Calculated properties

r²SCAN gives GaIn3As4 (Cm) a mean atomic volume of 27.0 A^3/atom.
non-SCC DFTB+LJ (tight binding) gives a freestanding sheet of C (ε_yy = +2%, other strain components zero, y in-plane and ⊥ shortest lattice vector) (remark: doubtful: the k-mesh, or the interpolation on it, may be too coarse) a strain energy E_s of 12.64 meV atom⁻¹ and a uniaxial membrane stress (negative in compression) of 7.779 N/m.
GGA-PBE gives beta-Y2Si2O7 (C2/m) (-1.6% (100) biaxial strain) a CBM effective mass of 0.53 m_0.
revPBE gives α-quartz SiO2 (P3_221) (-3% (0001) biaxial strain) a strain energy E_s of 5.669 meV atom⁻¹ and a ⟨σ_∥⟩ (tension positive) of -2.418 GPa.
GGA-PBEsol gives spinel Cr2HgS4 (uniaxial strain ∥ [001]: -3%, transverse dimensions constant) a mean NN distance of 2.371 angstrom, a smallest first-neighbour distance of chromium of 2.355 angstrom and a distance from Cr to its farthest first-shell neighbor of 2.367 angstrom.
GGA-PBE gives ZnMgO2 (P3m1) (+2.4% (0001) biaxial strain) a strain energy E_s of 8.106 meV atom⁻¹ and a ⟨σ_∥⟩ (tension positive) of 4.253 GPa.
SevenNet-l3i5 (machine-learned potential) gives Sc3C2F (P-3m1) (ordered P3m1 structure with 33% unlike-atom pairs) a mean atomic volume of 13.4 A^3/atom.
LDA gives SnSrI2 (P-3m1) a N(E) within ~0.2 eV of E_F of 0.746 states/eV per atom and an average Fermi velocity of 3.643 10⁵ m/s.
GGA-PBEsol predicts that Al5P2As3 (Imm2) has a heat of formation of -0.49 eV atom⁻¹.
GGA-PBE predicts that Mn2CoGaN (P4/mmm) (+4.5% shear strain between [100] and [001]) has a mean NN distance of 2.029 angstrom, a smallest first-neighbour distance of gallium of 2.614 angstrom and a distance from Ga to its farthest first-shell neighbor of 2.734 angstrom.
In experiments on Pr3InO (Pm-3m), a = 4.982 Å (120 K, diffraction). GGA-PBEsol predicts that Pr3InO (Pm-3m) has a lattice parameter along the a axis of 4.831 angstrom, a mass density of 8.150 g/cc and a mean NN distance of 2.616 angstrom.
revPBE gives AlGaInN3 (Cm) (-2.4% (010) biaxial strain) a calculated band gap of 1.60 eV.
rSCAN predicts that AlGaAsSb (P3m1) (remark: doubtful: it includes the strain energy of another functional's geometry) has a heat of formation of -0.38 eV atom⁻¹.
MACE-MPA-0 (machine-learned potential) gives Al2Co2Ni (P3m1) (remark: without LO-TO splitting) a highest-frequency Γ mode without LO–TO splitting of 380 1/cm.
GGA-PBEsol predicts that ZrHf3S8 (P-4m2) has a heat of formation of -1.41 eV atom⁻¹.
GGA-PBEsol predicts that cubic SrTiO3 (Pm-3m) (+2.25% shear strain between [110] and [001]) (remark: doubtful) has a minimum optical phonon frequency ω_min at the Γ point (imaginary modes negative) of -89.31 1/cm.